DFT results

GGA-PBE predicts that Sn₂CdO₃ (space group C2/m) (uniaxially strained by +2.4% along [010]) has a computed electronic band gap of 1.08 eV. PBE+D3(BJ) gives MgZn6Se7 (space group R3m) (+0.8% biaxial strain in the (0001) plane) a computed electronic band gap of 1.36 eV. PBE+D3(BJ) gives SrH₄O₃ (space group Pmc2₁) ((100)-plane biaxial strain: +1.6%) a computed electronic band gap of 4.45 eV. GW (G0W0@PBEsol) predicts that trigonal tellurium ((0001) biaxial strain, ε∥ = +1%, ε⊥ = 0) has a computed electronic band gap of 0.49 eV. In the lab, unstrained Te (P3121) shows a band gap of 0.33 eV. GGA-PBE predicts that AlTiBi₂O₆ (space group P4/mmm) (P = 1.5 GPa) has a computed electronic band gap of 0.00 eV. LDA gives Zr₂SrBaO₆ (space group Cmmm) a computed electronic band gap of 3.09 eV. GGA-PBEsol predicts that a 2D sheet of Zr₃GeSSe₇ has a computed electronic band gap of 0.00 eV. HSE predicts that cubic BaTiO3 (space group Pm-3m) has a computed electronic band gap of 3.18 eV. As measured, it has a band gap of 3.41 eV (thermal gap from high-temperature equilibrium conductivity (above 600 C), conductivity minimum vs PO2). LAK predicts that NiRuGe₂ (space group Pmc2₁) ((001)-plane biaxial strain: -1.2%) has a computed electronic band gap of 0.00 eV. GGA-PBE predicts that InBGe (space group P6₃/mmc) has a computed electronic band gap of 0.00 eV. GW (G0W0@PBE) predicts that zinc-blende SiGe (space group F4̄3m) has a computed electronic band gap of 1.01 eV. Measurements on Si0.5Ge0.5 (alloy, amorphous) find an optical gap of 1.43 eV (film, hydrogenated a-Si,Ge:H, about 50 at.% Ge, magnetron sputtered, Tauc plot). GGA-PBE predicts that VTiNb₂O₈ (space group C2/m) has a computed electronic band gap of 0.00 eV. revTPSS predicts that KLiTaNbO6 (space group R3) has a computed electronic band gap of 2.81 eV. HSE06@PBE gives SnCs₂Br₃I₃ (space group Fmm2) (applied [001]–[010] shear of +4.5%) a computed electronic band gap of 1.08 eV. As measured, unstrained SnCs2Br3I3 (cubic, Fm-3m) has a band gap of 1.43 eV. HSE03 gives Sn₂InCuO₆ (space group Pmm2) (uniaxially strained by +1.2% along [001]) a computed electronic band gap of 0.00 eV. HSE06@PBE predicts that Al₂SbAs (space group Pmn2₁) has a computed electronic band gap of 1.38 eV. PBEsol0 gives SnCs₂GeBr₆ (space group P4/mmm) a computed electronic band gap of 1.20 eV. In experiments on SnCs2GeBr6 (alloy, Pm-3m), the band gap is 1.9 eV (diffuse reflectance). GW (G0W0@PBE) predicts that 1T-tin(IV) selenide has a computed electronic band gap of 0.84 eV. In the lab, it shows a band gap of 1.0 eV. GGA-PBE gives monoclinic barium bismuthate (space group C2/m) (remark: doubtful: the gap is so narrow that the bands may be crossed or inverted) a computed electronic band gap of 0.02 eV. GGA-PBEsol predicts that Co2Pt3PdSi3 (space group Amm2) (+2.25% uniaxial strain along [100], other dimensions held) has a computed electronic band gap of 0.00 eV. optB88-vdW predicts that CdSnS₂ (space group P6̄m2) (using the SnHgS₂ cell parameters) has a computed electronic band gap of 0.23 eV. GGA-PBE gives Rb3Cl2Br (space group P-6m2) (+2.4% uniaxial strain along [0001]) a computed electronic band gap of 4.12 eV. GGA-PBE gives CsAu (space group Pm3̄m) a computed electronic band gap of 1.04 eV. Experiment gives CsAu (Pm-3m) an optical gap of 2.6 eV (optical absorption). HSE06@PBE gives rutile stannic oxide ((001)-plane biaxial strain: +0.8%) a computed electronic band gap of 2.77 eV. Experimentally, unstrained SnO2 (P42/mnm) has a band gap of 3.6 eV (300 K, optical). r2SCAN+rVV10 gives CuTh₂ (space group I4/mcm) (using the Th₂Au cell parameters) a computed electronic band gap of 0.00 eV. Experimentally, unstrained CuTh2 (I4/mcm) has a band gap of 0 eV (a metal, no gap). GGA-PBEsol gives Ni₂CoPtSi₄ (space group Pm) (uniaxial [010] strain of +1.6%, laterally clamped) a computed electronic band gap of 0.00 eV. WC gives NbWAl6 (space group P4/mmm) (at 12 GPa) a computed electronic band gap of 0.00 eV. WC gives HgCdS₂ (space group P3m1) (remark: doubtful: the gap is so narrow that the bands may be crossed or inverted) a computed electronic band gap of 0.05 eV. GGA-PBEsol predicts that GeSi3 (space group C2) has a computed electronic band gap of 0.00 eV. GFN1-xTB (tight binding) gives SnSi3CGe3 (space group Cm) (remark: doubtful: the gap is so narrow that the bands may be crossed or inverted) a computed electronic band gap of 0.09 eV. r²SCAN predicts that anti-Ruddlesden-Popper Ba₄Sb₂O has a computed electronic band gap of 0.96 eV. PBE0@PBE predicts that Zr4S7Se (space group R3m) has a computed electronic band gap of 1.97 eV.